C10H8N2S2 (P21/c), at 1.5 GPa by r2SCAN+D3(BJ) (remark: doubtful: the cell isn't fully relaxed) -> volume per atom 9.6 Å³/atom; vs measured: C10H8N2S2 (P21/c) at ambient pressure: volume 10.94 Å³/atom (153 K, diffraction)